First-principles data

## Nb3W6Ta2Mo (Immm), at 1.5 GPa
hybrid DFT (HSE06) results
average DOS within approximately ±0.4 eV of the Fermi level: 0.503 states/eV per atom

## intermetallic Ta2W3Mo2 (R-3m), +2% biaxial strain in the (0001) plane, other dimensions held
PET-MAD-S 1.6 (machine-learned potential) results
E_strained − E_unstrained: 18.60 meV atom⁻¹
average in-plane stress (tensile positive): 8.777 GPa

## intermetallic Zr2Sn (I4/mmm)
DFT (r2SCAN) results
E_f: -0.53 eV atom⁻¹

## Ca5Ga4Ge (calcium gallium germanide) (P4/mmm)
DFT (r2SCAN) results
average DOS within approximately ±0.2 eV of the Fermi level: 0.427 states/eV per atom

## MnZrO3 (manganese zirconium oxide) (R3c), -0.75% biaxial strain in the (0001) plane
hybrid DFT (HSE06) results
calculated lowest direct bandgap: 4.571 eV
maximum site-projected spin moment: 4.522 Bohr magnetons

## ordered CdSe0.5Te0.5 (R3m)
DFT (PBEsol) results
second-order elastic constant C44: 12.37 GPa
VRH Poisson's ratio: 0.357
longitudinal sound velocity vl (polycrystalline): 3.374 km/s
polycrystalline shear wave velocity: 1.589 km/s
Debye temperature from elastic constants: 169.2 K

## V2GaC MAX phase, -2.4% biaxial strain in the (10-10) plane
MACE-MPA-0 (machine-learned potential) results
E_strained − E_unstrained: 13.70 meV atom⁻¹
average in-plane stress (tensile positive): -7.810 GPa

## ordered Zn0.6Hg0.4Se (R3m)
DFT (r2SCAN) results
mean atomic volume: 25.3 A^3/atom

## intermetallic Ti2RuNiBi2 (I-42d)
hybrid DFT (HSE06) results
calculated lowest direct bandgap: 0.853 eV
hole effective mass mh* harmonically averaged over directions: 0.610 m_0

## intermetallic MoPt2 (Immm), +2% biaxial strain in the (010) plane
DFT (PBEsol) results
mean atomic volume: 15.2 A^3/atom
experimental value: unstrained MoPt2 (Immm): volume 14.77 Å³/atom (diffraction)

## intermetallic TaMoCo5Pt (P1)
EAM (force field) results
B0: 177 GPa

## intermetallic V5Cr3 (P4/mmm)
DFT (PBEsol) results
average DOS within approximately ±0.2 eV of the Fermi level: 1.140 states/eV per atom

## Al4BSb5 (I-4m2)
mTASK results
average electron effective mass: 0.21 m_0

## BaAu2Ge (barium gold germanide) (P6_3/mmc)
DFT (PBEsol) results
E_f: -0.48 eV atom⁻¹

## intermetallic Nb6MnTl (Pm-3)
DFT (LDA) results
average DOS within approximately ±0.2 eV of the Fermi level: 0.717 states/eV per atom

## intermetallic La4ZnAg2Ga (R3m), R3m order with 25% unlike pairs
DFT (PBEsol) results
mean atomic volume: 25.9 A^3/atom

## GaAlPAs (Pmm2)
sX-LDA results
calculated energy gap: 1.56 eV

## Fe3B (iron boride) (I-42m)
DFT (r2SCAN) results
remark: doubtful: it includes the strain energy of another functional's geometry
E_f: -0.10 eV atom⁻¹

## Na2Ni3O4 (sodium nickel oxide) (Immm)
MACE-MPA-0 (machine-learned potential) results
mean atomic volume: 11.5 A^3/atom

## intermetallic FeCo3Pd (P-1)
MS-B86bl results
average DOS within approximately ±0.4 eV of the Fermi level: 0.795 states/eV per atom
spin polarisation near the Fermi level: -63.67 %
maximum site-projected spin moment: 2.872 Bohr magnetons

## BaNiBiO6 (barium nickel bismuth oxide) (P312), on the lattice of BaPtBiO6
DFT (PBEsol) results
spin polarisation near the Fermi level: -81.79 %
maximum site-projected spin moment: 0.237 Bohr magnetons

## Sc4SbTe4 (C2/m), +1% uniaxial strain along [001]
hybrid DFT (HSE06) results
calculated energy gap: 0.00 eV

## ordered CrS1.5Se0.5 (P3m1)
vdW-DF-cx results
remark: doubtful: it includes the strain energy of another functional's geometry
E_f: -0.76 eV atom⁻¹

## ZrMnTe4 (zirconium manganese telluride) (P-3m1)
rev-vdW-DF2 results
average DOS within approximately ±0.2 eV of the Fermi level: 0.536 states/eV per atom
spin polarisation near the Fermi level: -28.41 %
maximum site-projected spin moment: 2.944 Bohr magnetons